Computed values

AlB₃N₄ in Imm2, No. 44, at 3 GPa by optB88-vdW → calculated smallest direct gap 3.245 eV
wurtzite cadmium telluride, under biaxial strain of +0.5% in the (0001) plane by PBE0@PBE → calculated smallest direct gap 2.199 eV [expt.: CdTe (P63mc): band gap = 1.47 eV (film, UV-Vis absorption)]
Ca₂ScSbO₆ in I4/m, No. 87 by WC → calculated smallest direct gap 3.849 eV
GeSi₂ in Imma, No. 74 by HSE06 → calculated smallest direct gap 1.557 eV
magnesium germanium nitride (MgGeN₂) in R-3m, No. 166 by revPBE+D3(BJ) → calculated smallest direct gap 2.761 eV [expt.: MgGeN2 (Pna21): band gap = 4.28 eV (film, optical transmittance)]
w-aluminum nitride, -2.4% uniaxial deformation along [11-20] by HSE06@PBE → calculated smallest direct gap 5.720 eV [expt.: unstrained AlN (hexagonal, P63mc): band gap = 5.9 eV (293 K)]
GeZrO3 in I4/m, at 0.5 GPa by PBEsol → calculated smallest direct gap 1.954 eV
HfSSe in P2/m, No. 10 by PBE+D3(BJ) → calculated smallest direct gap 0.639 eV
MoSSe, atomically thin sheet, isotropic in-plane strain of +2% by GLLB-SC → calculated smallest direct gap 1.798 eV
moganite (silica) in C2/c, No. 15, uniaxial [001] strain of +2%, laterally clamped by PBEsol → calculated smallest direct gap 5.829 eV [expt.: unstrained SiO2 (P42/mnm): optical gap = 8.75 eV (single crystal, 290 K, optical absorption threshold)]
GaScN₂ in P3m1, No. 156 by HSE06 → calculated smallest direct gap 3.296 eV
SnPtS₄ in P2/m, No. 10, +2% (100) biaxial strain, out-of-plane dimension fixed by LDA → calculated smallest direct gap 0.940 eV
BaPSe3 in P21/c, on the lattice of BaPS3 by HSE06@PBE → calculated smallest direct gap 2.968 eV
In7GaTeSe7 in P3m1, +1.8% shear strain between [11-20] and [0001] by PBE+D3(BJ) → calculated smallest direct gap 0.155 eV
BiSb₃Si₄O₁₄ in R-3m, No. 166 by HSE06@PBE → calculated smallest direct gap 3.511 eV
In₂GaP₃ in Imm2, No. 44, -0.8% uniaxial deformation along [001] by rSCAN → calculated smallest direct gap 1.284 eV
hexagonal germanium dioxide by PBE → calculated smallest direct gap 3.413 eV [expt.: band gap = 6.6 eV (hexagonal, quartz type)]
tin dioxide (SnO₂) in Fd-3m, No. 227 by HSE06@PBE → calculated smallest direct gap 3.234 eV [expt.: SnO2 (tetragonal, P42/mnm): band gap = 3.6 eV]
In₂BN₃ in Cmc2₁, No. 36 by HSE06@PBE → calculated smallest direct gap 2.092 eV
tantalum dioxyfluoride (TaO₂F) in P4/mmm, No. 123 by GW (G0W0 from PBE) → calculated smallest direct gap 4.216 eV [expt.: TaO2F (perovskite-type with empty A site, Pm-3m): band gap = 4.1 eV (powder, diffuse reflectance)]
InGa3Se2S2 in P3m1, +1.2% biaxial strain in the (10-10) plane by HSE06@PBE → calculated smallest direct gap 1.460 eV
rhombohedral BaTiO3 in R3m by HSE03 → calculated smallest direct gap 3.883 eV [expt.: BaTiO3 (tetragonal, P4mm): smallest direct gap = 3.05 eV (single crystal, 298 K, from k^2 extrapolation, optical absorption edge)]
CaI2, sheet, on the lattice of PbI2 by HSE06@PBE → calculated smallest direct gap 5.734 eV
Na₃SrYSe₄ in P-43m, No. 215 by PBE → calculated smallest direct gap 2.560 eV